## Ga3N2As in I-4m2, -4.5% biaxial strain in the (100) plane
AM05 results
density of states within about 0.2 eV of the Fermi energy: 0.118 states/eV per atom
total energy per atom referenced to zero strain: 45.19 meV/atom
mean in-plane normal stress in the tension-positive convention: -11.11 GPa

## rock-salt CaO
r2SCAN results
remark: without LO-TO splitting
top zone-centre optical mode: 289 cm⁻¹
experiment: highest zone-centre phonon 295 cm⁻¹ (infrared dielectric response)